First-principles data

According to r2SCAN, rhombohedral Cd₅STe₄ (R3m) has a cell volume per atom of 33.1 Å3/atom.
At the r2SCANh level, PbSb2O6-type calcium metaantimonate (P3̄1m) shows a cell volume per atom of 13.3 Å3/atom. Measurements on CaSb2O6 (P-31m) find a volume of 13.27 Å³/atom (294 K, diffraction).